First-principles data

- lithium hexafluorostannate (space group P4_2/mnm): r²SCAN average volume per atom 11.2 Å^3/atom
- Be9H4O7 (space group I-4m2): r2SCAN+rVV10 average volume per atom 7.2 Å^3/atom
- ScSiBr (space group P-3m1): r2SCAN+rVV10 average volume per atom 22.1 Å^3/atom
- KLaRuSi (space group P4/nmm): r2SCAN+rVV10 average volume per atom 33.5 Å^3/atom
- PbThI6 (space group P2_1/m): r2SCAN+rVV10 average volume per atom 38.6 Å^3/atom
- LuIr3B2 (space group P6/mmm): r²SCAN average volume per atom 13.2 Å^3/atom
- PrRh6Ge4 (space group P-6m2): r²SCAN average volume per atom 15.7 Å^3/atom
- BaIrBe (space group P4/nmm): r2SCAN+rVV10 average volume per atom 21.8 Å^3/atom
- NaAg2 (space group Fd-3m): r²SCAN average volume per atom 20.7 Å^3/atom [experiment: volume 20.72 Å³/atom (diffraction)]
- BaZr2TeS3 (space group I4/mmm): r2SCAN+rVV10 average volume per atom 25.6 Å^3/atom
- In3Hf4N3 (space group R-3m): r²SCAN average volume per atom 16.2 Å^3/atom
- beta-zirconium nitride chloride: r2SCAN+D4 average volume per atom 17.5 Å^3/atom [experiment: volume 17.29 Å³/atom (diffraction)]
- half-Heusler TiIrAs (space group F-43m): r2SCAN+rVV10 average volume per atom 17.0 Å^3/atom
- antiferroelectric lead zirconate: r²SCAN average volume per atom 14.4 Å^3/atom [experiment: volume 14.25 Å³/atom (300 K, diffraction)]
- YRu2P2 (space group I4/mmm): r²SCAN average volume per atom 15.6 Å^3/atom
- LaNiSi (space group P4/nmm), no spin: r2SCAN+rVV10 average volume per atom 19.8 Å^3/atom
- L21 Au2ZrIn: r²SCAN average volume per atom 19.4 Å^3/atom [experiment: volume 19.05 Å³/atom (diffraction)]
- defect chalcopyrite cadmium indium selenide (space group I-4): r2SCAN+rVV10 average volume per atom 28.6 Å^3/atom
- VW2B4 (space group Immm): r²SCAN average volume per atom 9.3 Å^3/atom
- SnNOF5 (space group Cc): r2SCAN+rVV10 average volume per atom 14.6 Å^3/atom
- La3Rh4Ge4 (space group I4/mmm): r²SCAN average volume per atom 20.6 Å^3/atom
- UFe8Al4 (space group I4/mmm): r²SCAN average volume per atom 13.9 Å^3/atom
- WOS2 (space group P4212): r2SCAN+D4 average volume per atom 17.4 Å^3/atom
- CaZrV2O8 (space group I-4m2): r²SCAN average volume per atom 12.6 Å^3/atom
- Lu3SbSe6 (space group C2/c): r2SCAN+rVV10 average volume per atom 27.3 Å^3/atom
- Rb2BeS2 (space group Ibam): r2SCAN+rVV10 average volume per atom 25.5 Å^3/atom
- Y2PBr2 (space group R-3m): vdW-DF3-opt2 average volume per atom 26.6 Å^3/atom
- MgNi2Ga (space group Fm-3m): r²SCAN average volume per atom 12.5 Å^3/atom
- pseudobrookite Ga2TiO5: r²SCAN average volume per atom 11.1 Å^3/atom
- scheelite-type BaMoO4 (space group I41/a): r²SCAN average volume per atom 16.8 Å^3/atom [experiment: volume 16.67 Å³/atom (298 K, diffraction)]
- TiCu2P2 (space group P-3m1): r²SCAN average volume per atom 14.2 Å^3/atom
- Sr-åkermanite (strontium magnesium disilicate): r²SCAN average volume per atom 13.8 Å^3/atom [experiment: volume 13.81 Å³/atom (293 K, diffraction)]